Within HSE06+BSE, ordered NaBr₀.₅Cl₀.₅ [Cmmm] is found to have an E_B of the lowest-lying direct exciton of 1.294 eV, a lowest dipole-allowed exciton energy of 4.371 eV and a refractive index at 589 nm including excitonic effects of 1.678.
Within DFT-LDA, CoW₂Mo [Ama2] (remark: doubtful) is found to have a formation energy from the elements of 0.08 eV per atom.
Within r2SCAN meta-GGA, La₄Se₃SF₄ [Fmm2] is found to have a Se–neighbour distance averaged over the 12 closest atoms of 3.192 angstrom.
MgZr4Ag [P4/mmm] was studied in BEEF-vdW, where its density of electronic states g(E) within roughly 0.2 eV on either side of the Fermi level equals 1.020 states/eV per atom.
AuPrGe [P6₃mc] was studied in HSE06 hybrid DFT, where its calculated E_g equals 0.00 eV.
NiAl (nickel monoaluminide) [Cmcm] was studied in r2SCAN meta-GGA, where its ρ equals 5.819 g/cc, its mean nearest-neighbour distance equals 2.370 angstrom, its length of lattice vector a equals 2.640 angstrom, its unit-cell edge length b equals 9.194 angstrom, its lattice parameter c equals 4.029 angstrom and its average distance from the Al site to its 2 nearest neighbors equals 2.424 angstrom. As measured, NiAl (Pm-3m) has a density of 5.86 g/cm³.
ScAuS₂ [R3̄m] was studied in r2SCAN meta-GGA (remark: without LO-TO splitting), where its highest-frequency Γ mode without LO–TO splitting equals 416 cm⁻¹.
Within HSE06+BSE, AlNa₂F₅ [P4/mmm] is found to have an E_B of the lowest-lying direct exciton of 2.027 eV, a lowest dipole-allowed exciton energy of 6.664 eV and a refractive index at 589 nm including excitonic effects of 1.382.
Within HISS, FeC₂N₂S₂ [C2/m] (remark: not the ground state) is found to have a calculated E_g of 3.64 eV. As measured, FeC2N2S2 (C2/m) has a band gap of 3.2 eV (powder, diffuse reflectance).
Within r2SCAN meta-GGA, TiTe2 [Fdd2] is found to have a density of electronic states g(E) within roughly 0.4 eV on either side of the Fermi level of 0.407 states/eV per atom.
Within PET-OMat-S (machine-learned potential), TiSi2C3 [P3m1] is found to have a formation energy from the elements of -0.13 eV per atom.
Within r2SCAN meta-GGA, Ba₂TlRbCl₆ [R3] is found to have a CBM effective mass of 1.19 m_0.
Within DFT (PBEsol), Ga₂BNP₂ [Cm] is found to have an isotropic shear modulus μ (Hill approximation) of 86.12 GPa, a Young's modulus E in the Hill approximation of 211.9 GPa, a polycrystalline Poisson's ratio ν (Hill average) of 0.230, a theoretical Vickers hardness (H_v, empirical model) of 13.00 GPa and an isotropic aggregate V_P of 7.420 km s⁻¹.
Within HSE06 hybrid DFT, ordered Sn₀.₂₅Si₀.₇₅ [Pmmn] (-2.25% biaxial strain in the (010) plane, other dimensions held) is found to have a lowest zone-centre optic mode frequency (negative when imaginary) of 73.81 cm⁻¹.
InGa2AlO6 [R-3] was studied in DFT (PBEsol) (remark: without LO-TO splitting), where its highest-frequency Γ mode without LO–TO splitting equals 676 cm⁻¹.
In₅NAs₄ [Imm2] was studied in DFT (PBEsol), where its bulk modulus B_0 equals 63 GPa.